ordered Cd0.5Hg0.5Se0.5Te0.5 (P4/nmm, tetragonal) was studied in PET-MAD-S 1.6 (machine-learned potential), where its bulk elastic modulus equals 51 GPa.
Ba2IrCuIn4 (Amm2) was studied in PET-MAD-S 1.6 (machine-learned potential), where its bulk elastic modulus equals 45 GPa.
Cs2ZnSi (Cmcm, orthorhombic) was studied in PET-MAD-S 1.6 (machine-learned potential), where its bulk elastic modulus equals 16 GPa.
Zr2Ti2Ag (Cmmm) was studied in r2SCAN, where its bulk elastic modulus equals 102 GPa.
BaZnInGa2 (Imm2, orthorhombic) was studied in PBEsol, where its bulk elastic modulus equals 51 GPa.
Within MACE-MPA-0 (machine-learned potential), ordered Sn1.5Si1.5Pb (P3m1, trigonal) is found to have a bulk elastic modulus of 48 GPa.
Hf3Sn2O10 (R-3m, rhombohedral) was studied in PET-OMat-S (machine-learned potential), where its bulk elastic modulus equals 220 GPa.
Within PET-OMat-S (machine-learned potential), Nb5Ag2 (I4/mmm, tetragonal) is found to have a bulk elastic modulus of 139 GPa.
Ba2PH (P4/nmm) was studied in HSE06, where its bulk elastic modulus equals 37 GPa.
PuFe3B2 (P6/mmm) was studied in PBEsol (remark: doubtful), where its bulk elastic modulus equals 228 GPa.
C10H10AuN2Te8 (P-1, triclinic) was studied in rVV10, where its bulk elastic modulus equals 13 GPa.
Within r2SCAN, Al2S3 (I4_1md, tetragonal) is found to have a bulk elastic modulus of 35 GPa.
InAsS3Se (P1, triclinic) (fixed InPS3Se cell) was studied in PBEsol, where its bulk elastic modulus equals 25 GPa.
RbSnBi (P6_3mc, hexagonal) was studied in LDA, where its bulk elastic modulus equals 23 GPa.
Experiment gives Sn0.8Ge0.2Te (alloy, Fm-3m) a bulk modulus of 36.89 GPa (diamond-anvil synchrotron X-ray diffraction at room temperature). Within PET-OMat-S (machine-learned potential), ordered Sn0.8Ge0.2Te (R-3m, rhombohedral) is found to have a bulk elastic modulus of 40 GPa.
Within PBEsol, CuGaCl4 (I-4) is found to have a bulk elastic modulus of 8 GPa.